[G0W0@r2SCAN, before the exciton] triclinic BaZnP2O7 in P-1: calculated fundamental gap from G0W0 without electron–hole interaction = 7.952 eV
[PET-MAD, on structures that it relaxed and DFT didn't] EuCu2Al3 in P6/mmm, (10-10) surface (remark: on the EuAl side of (10−10), next to Al and Eu): MLIP activation barrier Ea for N2 dissociation from the gas phase at MLIP-optimized geometries = 0.80 eV, MLIP activation barrier Ea for dissociation of adsorbed N2 at MLIP-optimized geometries = 0.97 eV, transition-state energy ETS for dissociative adsorption of N2 (ML force field for both relaxation and energies) = 0.802 eV
[HSE06] Rb3YV2O8 in P-3m1: calculated energy band gap = 4.98 eV
[r2SCAN+U] monoclinic Sr2FeTaO6 in P21/c: E_f = -3.02 eV/atom
[the study of a defect in HSE06 (with r2SCAN+rVV10's lattice and size correction)] chalcopyrite AgGaTe2, Sb atom occupying a Te lattice site (Sb_Te): defect acceptor ionization energy EA − EV calculated with HSE06 = 0.40 eV, distance of the deepest charge transition level from the closer band edge, calculated with HSE06 = 0.40 eV
[r²SCAN] hexagonal Ti3SnN2 in P63/mmc, (10-10) slab: work function φ = 3.36 eV
[r²SCAN] V3Ru4Si in Im-3m: largest atomic magnetic moment = 0.95 μ_B, magnetization = 0.28 T, modulus of the electron spin polarization P(EF) = 78 %, ferromagnetic stabilization energy relative to the lowest competing magnetic order = 35 meV per magnetic atom
[r2SCAN+rVV10] tetragonal Hf3Te in P4/nmm: magnetic moment per atom = 0.00 μB per atom
[r2SCAN+rVV10] rhombohedral YAgTe2 in R-3m: E_f = -1.02 eV/atom
[r²SCAN] Ti4AlC3 in P63/mmc, substrate: Cu(111): ε_misfit on Cu(111) (best simple lattice match) = 17.7 %, ε_misfit on Cu(111) (best match with symmetry retained) = 5.0 %, ε_misfit for the best simple lattice match to Cu(111) without symmetry breaking = 17.7 %, minimum matching area on Cu(111) within 2% lattice mismatch = 72 Å²
[HSE06] monoclinic CdZnTe2 in C2/m: calculated energy band gap = 0.07 eV
[BEEF-vdW] orthorhombic Y2Rh3Al9 in Cmcm, H at an interstitial site (H_i): E_bind (single H interstitial) = 0.14 eV, lattice volume expansion due to a single hydrogen interstitial = 1.0 Å^3, difference in total cell magnetic moment (with minus without one interstitial H atom) = 0.00 μ_B
[G0W0@r2SCAN (with r2SCAN's spin-orbit coupling added)] monoclinic Ag2MgGeO4 in Pc: calculated minimum direct band gap (G0W0+SOC) = 2.61 eV, calculated difference between the direct and fundamental band gaps (G0W0+SOC) = 0.14 eV
[r²SCAN] Th2NiRu in Fm-3m, (110) surface, no spin: surface formation energy = 0.86 J/m^2
[r2SCAN+rVV10] monoclinic WAl31Bi16P16 in C2: calculated energy band gap = 0.26 eV
[the study of adsorption in HSE06+D4 (starting from r2SCAN's structures)] tetragonal SrSnO3, (100) slab: energy of adsorption of OH from the D4-corrected HSE06 hybrid functional = 0.92 eV
[HSE06] orthorhombic Ba2WO5 in Pnma: calculated minimum direct energy gap = 4.34 eV, calculated Eg^SOC = 4.25 eV; vs lab value: band gap 3.9 eV (powder, UV-vis diffuse reflectance)
[r²SCAN] NiFe8Ga7Te8O48 in C2, (001) surface: surface formation energy = 0.95 J/m^2
[r2SCAN+rVV10] monoclinic KNa3Al4S6 in C2/m, (001) slab: surface formation energy = 0.62 J/m^2
[r2SCAN+rVV10] Bi3InS6 in P21/m, no spin: E_f = -0.52 eV/atom
[r²SCAN] orthorhombic Zr6RuO in Pmc21, (100) slab, slab: large: ΔE_H* (r2SCAN) = -1.16 eV, CO adsorption energy (r2SCAN) = -3.573 eV, atomic hydrogen adsorption energy minus CO adsorption energy from the r²SCAN meta-GGA = 2.41 eV
[r²SCAN] monoclinic Hf2Zr2N3 in C2/m: atomic volume = 13.5 A^3/atom
[r²SCAN] tetragonal Ba2RuO5 in I4mm: calculated density = 5.43 g/cm³, energy above the lowest-energy combination of other phases = 106 meV per atom, cohesive energy (E_coh) = 5.13 eV/atom
[r²SCAN] cubic ZnRh2O4 in Fd-3m: energy above the lowest-energy combination of other phases = -37 meV per atom
[RPBE] orthorhombic CeRhSi2 in Cmcm, (131) slab: CO adsorption energy using the revised PBE functional of Hammer, Hansen and Nørskov = -1.203 eV
[r2SCAN+rVV10] rhombohedral ZrGeTe3 in R-3: calculated energy band gap = 0.00 eV
[r2SCAN+U] triclinic Na32Mn7SnO32 in P1: atomic volume = 13.5 A^3/atom
[r²SCAN] monoclinic BeGeAsP in Cc: static relative permittivity εr screening a point charge = 11.5
[HSE06] Ba3P6O6N8 in P-3: calculated energy band gap = 6.03 eV
[r2SCAN+rVV10] tetragonal Ba3PtO4 in I4/mmm, face: (1 1 0): area fraction of {110} facets in the Wulff shape = 4 %
[r²SCAN] rhombohedral HgGa4Sb4Te in R3m: E_f = -0.22 eV/atom
[r²SCAN] orthorhombic FeRhO4 in Cmmm, (010) slab: surface formation energy = 0.70 J/m^2